Calculated properties

With r²SCAN+rVV10, we obtain for Li3Rh2 (Pnma, orthorhombic) a formation energy per atom of 0.00 eV/atom.
Calculations on NdAc (P4/mmm, tetragonal) with r2SCAN meta-GGA yield a formation energy per atom of 0.01 eV/atom.
Calculations on CsMnCl3 (cesium manganese trichloride) (P63/mmc, hexagonal) with r²SCAN+U yield a formation energy per atom of -1.96 eV/atom. Experiment gives CsMnCl3 (CsMnCl3-I, rhombohedral, R-3m) a formation enthalpy of -228.8 kcal/mol (298 K, solution calorimetry).
Calculations on HfTa7WCu (P4/nmm, tetragonal) with r2SCAN meta-GGA yield a formation energy per atom of -0.04 eV/atom.
Calculations on ordered Hf0.5Zr0.5O (P-6, hexagonal) with r2SCAN meta-GGA yield a formation energy per atom of -2.84 eV/atom.
Calculations on ZrOs2Zn (Fm-3m) with r2SCAN meta-GGA yield a formation energy per atom of -0.01 eV/atom.
Calculations on Fe2O3 (iron(III) oxide) (P3m1, trigonal) with r²SCAN+U yield a formation energy per atom of -1.62 eV/atom. In experiments on Fe2O3 (trigonal, R-3c), the formation enthalpy is -822.2 kJ/mol (293 K).
Calculations on BaFeO3 (C2/m, monoclinic) with r2SCAN meta-GGA yield a formation energy per atom of -2.25 eV/atom.
With r2SCAN meta-GGA, we obtain for Cu2Sb-type MnZnSb (P4/nmm) a formation energy per atom of -0.01 eV/atom.
With r2SCAN meta-GGA, we obtain for LiHgVO4 (I212121) a formation energy per atom of -1.90 eV/atom.
With r2SCAN meta-GGA, we obtain for K2SrSnI6 (R3, rhombohedral) a formation energy per atom of -1.42 eV/atom.
With r2SCAN meta-GGA, we obtain for Na2CuMgF7 (Imma, orthorhombic) a formation energy per atom of -2.77 eV/atom.
With r2SCAN meta-GGA, we obtain for Mo9H11 (R-3m, rhombohedral) a formation energy per atom of 0.02 eV/atom.
With r2SCAN meta-GGA, we obtain for BaAg2TiSe4 (Ama2) a formation energy per atom of -1.13 eV/atom.
Calculations on A-type lutetia (P-3m1, trigonal) with HSE06 hybrid DFT yield a formation energy per atom of -3.58 eV/atom. As measured, Lu2O3 (Ia-3) has a formation enthalpy of -1879 kJ/mol, or -3.895 eV/atom.
Calculations on RbCaSb (P-6m2, hexagonal) with r²SCAN+rVV10 yield a formation energy per atom of -0.72 eV/atom.
Calculations on BaSr2SnSe4 (Cm, monoclinic) with r2SCAN meta-GGA yield a formation energy per atom of -1.89 eV/atom.
Calculations on Cs2PbBrF5 (I4mm, tetragonal) with r²SCAN+rVV10 yield a formation energy per atom of -2.43 eV/atom.
Calculations on RbPbSb (P-4m2) with r²SCAN+rVV10 yield a formation energy per atom of -0.38 eV/atom.
With r2SCAN meta-GGA, we obtain for Ba2SrZr2O7 (Cmc21) a formation energy per atom of -3.46 eV/atom.
Calculations on Sr2VWO6 (I4/m) with r²SCAN+U yield a formation energy per atom of -2.85 eV/atom.
With DFT (PBE), we obtain for TlNi2Se3 (R-3m, rhombohedral) a formation energy per atom of -0.34 eV/atom.
With r2SCAN meta-GGA, we obtain for BaAgSb2 (P4/nmm, tetragonal) a formation energy per atom of -0.61 eV/atom.
With r²SCAN+U, we obtain for Rb2Ti3F14 (P321) a formation energy per atom of -3.54 eV/atom.
With r²SCAN+rVV10, we obtain for ScTh2Te7 (P21/m) (no spin) a formation energy per atom of -1.23 eV/atom.
Calculations on FeOCl (ferric oxychloride) (Pmmn, orthorhombic) with r2SCAN meta-GGA yield a formation energy per atom of -1.43 eV/atom. As measured, it has a formation enthalpy of -414.2 kJ/mol (powder, 298 K, calorimetry).
Calculations on UPS (Imma, orthorhombic) with r2SCAN meta-GGA yield a formation energy per atom of -1.49 eV/atom.
Calculations on CsNaTl2Be2F8 (P3m1, trigonal) with HSE06 hybrid DFT yield a formation energy per atom of -2.83 eV/atom.
With r2SCAN meta-GGA, we obtain for Mn3As2 (F-43m, cubic) a formation energy per atom of -0.36 eV/atom.
Calculations on EuAgIn (Imm2, orthorhombic) with r2SCAN meta-GGA yield a formation energy per atom of -0.47 eV/atom.
Calculations on V4O7 (tetravanadium heptoxide) (P-1, triclinic) with r²SCAN+U yield a formation energy per atom of -2.51 eV/atom. In the lab, it shows a formation enthalpy of -635 kcal/mol (298 K).
With r2SCAN meta-GGA, we obtain for RbAlTe2 (I-4m2, tetragonal) a formation energy per atom of -0.92 eV/atom.